CrPt₅P [No. 123] by DFT (r2SCAN) -> maximum local magnetic moment 3.32 μ_B, Js 0.38 T, magnitude of the spin polarisation of the Fermi-level density of states 77 %, FM stabilisation energy against the most favourable competing order 17 meV per magnetic atom
Ti₃Pt₂Bi₂ [No. 139] by r2SCAN+rVV10 -> maximum local magnetic moment 0.63 μ_B, Js 0.00 T, magnitude of the spin polarisation of the Fermi-level density of states 0.0 %, FM stabilisation energy against the most favourable competing order -11 meV per magnetic atom
EuZn2P2 [P-3m1] by DFT (r2SCAN) (remark: the magnetic order is undecided) -> maximum local magnetic moment 6.79 μ_B, Js 0.83 T, magnitude of the spin polarisation of the Fermi-level density of states 100 %, FM stabilisation energy against the most favourable competing order 4 meV per magnetic atom [lab value: saturation moment per atom 1.4 μB (trigonal anti-La2O3 (CaAl2Si2) type, single crystal, in a saturating field, magnetisation versus field)]
PbFeO₃ [No. 146] by r2SCAN+U -> maximum local magnetic moment 3.94 μ_B, Js 0.00 T, FM stabilisation energy against the most favourable competing order -191 meV per magnetic atom [lab value: PbFeO3 (charge-ordered orthorhombic perovskite superstructure, Cmcm): ordered moment 3.8 μB (for Fe, 2 K, neutron powder diffraction)]
Ti₄Bi₂H [No. 139] by r2SCAN+rVV10 -> maximum local magnetic moment 0.27 μ_B, Js 0.00 T, magnitude of the spin polarisation of the Fermi-level density of states 0.0 %, FM stabilisation energy against the most favourable competing order -4 meV per magnetic atom
Eu₂O₂S [No. 164] by DFT (r2SCAN) -> maximum local magnetic moment 6.02 μ_B, Js 1.59 T, magnitude of the spin polarisation of the Fermi-level density of states 100 %, FM stabilisation energy against the most favourable competing order 10 meV per magnetic atom
La₃Mg₄Ge₄ [No. 71] by DFT (r2SCAN) -> maximum local magnetic moment 0.06 μ_B, Js 0.03 T, magnitude of the spin polarisation of the Fermi-level density of states 30 %
LaThN₂ [No. 194] by DFT (r2SCAN) -> maximum local magnetic moment 0.13 μ_B, Js 0.09 T, magnitude of the spin polarisation of the Fermi-level density of states 16 %
Gd₃Y₂Pt₂Pb [No. 42] by DFT (r2SCAN) -> maximum local magnetic moment 7.24 μ_B, Js 1.31 T, magnitude of the spin polarisation of the Fermi-level density of states 12 %, FM stabilisation energy against the most favourable competing order 10 meV per magnetic atom
gadolinium monophosphide [No. 225] by DFT (r2SCAN) (remark: the magnetic order is undecided) -> maximum local magnetic moment 7.02 μ_B, Js 0.00 T, magnitude of the spin polarisation of the Fermi-level density of states 0.0 %, FM stabilisation energy against the most favourable competing order -1 meV per magnetic atom
Ag₂NiO₂ [No. 12] by DFT (r2SCAN) (remark: the magnetic order is undecided) -> maximum local magnetic moment 0.87 μ_B, Js 0.18 T, magnitude of the spin polarisation of the Fermi-level density of states 75 %, FM stabilisation energy against the most favourable competing order 1 meV per magnetic atom
Mn₄Ni₅Sb₄ [No. 215] by DFT (r2SCAN) -> maximum local magnetic moment 3.89 μ_B, Js 0.94 T, magnitude of the spin polarisation of the Fermi-level density of states 6 %, FM stabilisation energy against the most favourable competing order 109 meV per magnetic atom
AcMgNi4 [F-43m] by DFT (r2SCAN) -> maximum local magnetic moment 0.25 μ_B, Js 0.10 T, magnitude of the spin polarisation of the Fermi-level density of states 64 %, FM stabilisation energy against the most favourable competing order 6 meV per magnetic atom
ThUAl6 [P-6m2] by DFT-PBE -> maximum local magnetic moment 2.20 μ_B, Js 0.00 T, magnitude of the spin polarisation of the Fermi-level density of states 0.0 %, FM stabilisation energy against the most favourable competing order -19 meV per magnetic atom
La₂Si [No. 140] by DFT-PBE -> maximum local magnetic moment 0.19 μ_B, Js 0.13 T, magnitude of the spin polarisation of the Fermi-level density of states 14 %, FM stabilisation energy against the most favourable competing order 2 meV per magnetic atom
Pd₁₃Tl₃ [No. 123] by DFT (r2SCAN) (remark: the magnetic order is undecided) -> maximum local magnetic moment 0.11 μ_B, Js 0.02 T, magnitude of the spin polarisation of the Fermi-level density of states 7 %, FM stabilisation energy against the most favourable competing order 0.0 meV per magnetic atom